Calculated properties

| compound | space group | system | functional | remark | result | experiment |
|---|---|---|---|---|---|---|
| ordered Ga0.5Al0.5N | P4/mmm | -3% uniaxial strain along [001] | PBE | - | lattice constant a 2.984 Å; lattice constant c 4.054 Å; density 5.736 g/cm³; mean distance to the nearest neighbour 2.027 Å; shortest distance from Ga to its first shell of neighbours 2.027 Å; longest distance from Ga to its first shell of neighbours 2.110 Å | - |
| KLaPt2Sb2 | Pmm2 | - | PBE | - | lattice constant a 4.495 Å; lattice constant b 4.592 Å; lattice constant c 7.874 Å; density 8.293 g/cm³; mean distance to the nearest neighbour 2.878 Å; shortest distance from K to its first shell of neighbours 3.462 Å | - |
| InAl2P3 | P3m1 | at 2 GPa | PBE | - | lattice constant a 3.961 Å; lattice constant c 9.726 Å; density 3.289 g/cm³; mean distance to the nearest neighbour 2.388 Å; shortest distance from Al to its first shell of neighbours 2.348 Å; longest distance from Al to its first shell of neighbours 2.403 Å | - |
| Re3B | Cmcm | - | PBEsol | - | lattice constant a 2.882 Å; lattice constant b 9.338 Å; lattice constant c 7.278 Å; density 19.31 g/cm³; mean distance to the nearest neighbour 2.223 Å | a = 2.89, b = 9.313, c = 7.258 Å (diffraction, on the paper's own axes), density = 19.36 g/cm³ (orthorhombic, theoretical density from lattice) |
| Ta3Ge2Si4 | C2 | - | PBE | - | lattice constant a 4.875 Å; lattice constant b 8.442 Å; lattice constant c 6.664 Å; density 9.694 g/cm³; mean distance to the nearest neighbour 2.598 Å; β of the conventional cell 90.10 ° | - |
| 2H-tin disulfide | P-3m1 | - | PBE+D3(BJ) | - | lattice constant a 3.667 Å; lattice constant c 5.799 Å; density 4.495 g/cm³; mean distance to the nearest neighbour 2.582 Å | a = 3.651, c = 5.904 Å (single crystal, vapor transport, 750-700 C, X-ray diffraction), density = 4.3 g/cm³ |
| ordered In0.5Ga0.5Te | I222 | +1.2% biaxial strain in the (001) plane | PBEsol | - | lattice constant a 6.911 Å; lattice constant b 8.204 Å; lattice constant c 8.076 Å; density 6.379 g/cm³; mean distance to the nearest neighbour 2.869 Å; shortest distance from In to its first shell of neighbours 2.816 Å | - |
| perovskite lanthanum lutetium oxide | - | - | PBE | - | lattice constant a 6.009 Å; lattice constant b 8.401 Å; lattice constant c 5.825 Å; density 8.175 g/cm³; mean distance to the nearest neighbour 2.240 Å | - |
| V2O3 (vanadium sesquioxide) | R-3m | - | PBE | - | lattice constant a 6.050 Å; lattice constant c 8.938 Å; density 2.635 g/cm³; mean distance to the nearest neighbour 1.774 Å | V2O3 (R-3c): density = 4.87 g/cm³ (293 K) |
| CdZn5S4Se2 | P3m1 | +1.6% uniaxial strain along [1-100] | PBE | - | lattice constant a 4.010 Å; lattice constant c 19.50 Å; density 4.485 g/cm³; mean distance to the nearest neighbour 2.390 Å; shortest distance from Se to its first shell of neighbours 2.462 Å; longest distance from Se to its first shell of neighbours 2.666 Å | - |
| K5AgSe3 | P-62m | -1.5% biaxial strain in the (0001) plane | PBEsol | - | lattice constant a 8.677 Å; lattice constant c 4.781 Å; density 2.878 g/cm³; mean distance to the nearest neighbour 2.936 Å; shortest distance from Ag to its first shell of neighbours 2.568 Å; longest distance from Ag to its first shell of neighbours 2.568 Å | - |
| KLiAu2S2 | Amm2 | +1.6% biaxial strain in the (001) plane | PBE | doubtful | lattice constant a 6.534 Å | - |
| Pt3Cd3Ga2 | Pmm2 | - | PBE | - | lattice constant a 4.181 Å; lattice constant b 7.290 Å; density 11.89 g/cm³; mean distance to the nearest neighbour 2.625 Å; shortest distance from Ga to its first shell of neighbours 2.431 Å; longest distance from Ga to its first shell of neighbours 2.925 Å | - |
| ordered W0.5Mo0.5Se2 | - | nanosheet, +0.8% uniaxial strain along a shortest lattice vector | PBEsol | - | lattice constant a 3.297 Å; lattice constant b 5.658 Å; mean distance to the nearest neighbour 2.519 Å; height between the outermost atoms 3.332 Å; shortest distance from W to its first shell of neighbours 2.517 Å; longest distance from W to its first shell of neighbours 2.527 Å | - |
| Mn3CoNi8 | P4/mmm | - | LDA | - | lattice constant a 3.436 Å; lattice constant c 10.42 Å; density 9.355 g/cm³; mean distance to the nearest neighbour 2.430 Å; shortest distance from Mn to its first shell of neighbours 2.430 Å; longest distance from Mn to its first shell of neighbours 2.450 Å | - |
| La3Ti2N3O4 | I-4m2 | at 4 GPa | PBEsol | - | lattice constant a 3.876 Å; lattice constant c 20.37 Å; density 6.713 g/cm³; mean distance to the nearest neighbour 2.116 Å; shortest distance from N to its first shell of neighbours 1.907 Å; longest distance from N to its first shell of neighbours 1.942 Å | - |
| Re2N3F3 | C2 | -0.75% uniaxial strain along [001] | PBEsol | - | lattice constant a 8.529 Å; lattice constant b 5.181 Å; lattice constant c 4.569 Å; density 7.778 g/cm³; mean distance to the nearest neighbour 1.856 Å; shortest distance from F to its first shell of neighbours 1.982 Å | - |
| Sn2Ge3SSe4 | Cm | - | r2SCAN | - | lattice constant a 12.71 Å; lattice constant b 5.812 Å; lattice constant c 9.045 Å; density 5.346 g/cm³; mean distance to the nearest neighbour 2.587 Å; β of the conventional cell 131.7 ° | - |
| ordered NiGe0.5Si0.5 | Pmc21 | +1% biaxial strain in the (010) plane | PBE | - | lattice constant a 3.444 Å; lattice constant b 5.693 Å; lattice constant c 5.352 Å; density 6.903 g/cm³; mean distance to the nearest neighbour 2.326 Å; shortest distance from Si to its first shell of neighbours 2.298 Å | - |
| SnZnO2 | P4mm | at 3 GPa | PBE+D3(BJ) | - | lattice constant a 3.872 Å; lattice constant c 15.62 Å; density 6.129 g/cm³; mean distance to the nearest neighbour 2.095 Å; shortest distance from Zn to its first shell of neighbours 1.991 Å; longest distance from Zn to its first shell of neighbours 2.023 Å | - |
| ZrSn2Se6 | - | nanosheet | LDA | - | lattice constant a 3.739 Å; lattice constant b 19.61 Å; mean distance to the nearest neighbour 2.665 Å; height between the outermost atoms 3.197 Å | - |
| FeCo2Pd | P4/mmm | - | PBEsol | - | lattice constant a 3.619 Å; lattice constant c 3.633 Å; density 9.775 g/cm³; mean distance to the nearest neighbour 2.559 Å | - |
| LiGdPt6O8 | Pm-3 | - | PBE+U | - | lattice constant a 5.840 Å | - |
| SrFe2ZrO6 | P4/mmm | at 9 GPa | LDA | - | lattice constant a 3.613 Å; lattice constant c 7.279 Å; density 6.757 g/cm³; mean distance to the nearest neighbour 1.950 Å; shortest distance from O to its first shell of neighbours 1.804 Å; longest distance from O to its first shell of neighbours 1.835 Å | - |